Heusler MnNi₂Sn (Fm3̄m, No. 225), uniaxial strain ε = +1% along [110] | PBEsol | net magnetization: 0.99 μB per atom [experiment: unstrained MnNi2Sn (L21, Fm-3m): saturation moment per atom = 1.01 μB]
HfCoSi (F4̄3m, No. 216), (110) plane strained biaxially by -0.75% | PET-OMat-S (machine-learned potential) | volume: 16.0 Å3/atom
3C-SiC (F-43m), -1.5% uniaxial strain along [110] | GFN1-xTB (tight binding) | lowest optical phonon frequency at Γ (imaginary shown as negative): 687.7 1/cm
Mn2FePtNi4 (Pmm2) | PBEsol | volume: 11.4 Å3/atom
LiC (Immm, No. 71), +2.4% biaxial (001) strain at constant perpendicular cell length | PBEsol | strain-induced change in total energy: 4.707 meV per atom | average in-plane stress (σxx + σyy)/2 (tensile > 0): 2.900 GPa
CuCo₂Ni (P6̄m2, No. 187) | PET-OMat-S (machine-learned potential) | enthalpy of formation: 0.08 eV atom⁻¹
MoAl₅ (P6₃22, No. 182) | PBEsol | mean density of states in a window of roughly ±0.4 eV centred on EF: 0.199 states/eV per atom
ZrSnPtSe₆ (R3, No. 146), (0001) plane strained biaxially by +0.8% | HSE06@PBE | calculated band gap: 1.01 eV
Ba₂NbSnO₆ (P4/mmm, No. 123), -2.25% biaxial (001) strain at constant perpendicular cell length | PET-MAD-S 1.6 (machine-learned potential) | strain-induced change in total energy: 17.93 meV per atom | average in-plane stress (σxx + σyy)/2 (tensile > 0): -9.745 GPa
RbFeCl₃ (P6₃/mmc, No. 194), (0001) plane strained biaxially by +2% | LDA | mean density of states in a window of roughly ±0.2 eV centred on EF: 1.147 states/eV per atom | spin polarisation in the vicinity of the Fermi level: -100 % | largest on-site spin moment: 3.418 μ_B [experiment: unstrained RbFeCl3 (P63/mmc): ordered moment = 2 μB (for Fe, 1.6 K, neutron powder diffraction)]
Nd2MnO4 (I4/mmm), on the lattice of Nd2CuO4 | PBE (remark: doubtful) | mean density of states in a window of roughly ±0.2 eV centred on EF: 0.756 states/eV per atom | spin polarisation in the vicinity of the Fermi level: 30.84 %
Li2TiMoO6 (Pmm2) | PBE | cell length a: 3.742 angstrom | length of lattice vector b: 7.519 angstrom | c: 4.487 angstrom | crystallographic density Dx: 3.336 g cm⁻³ | avg. NN distance rNN: 1.821 angstrom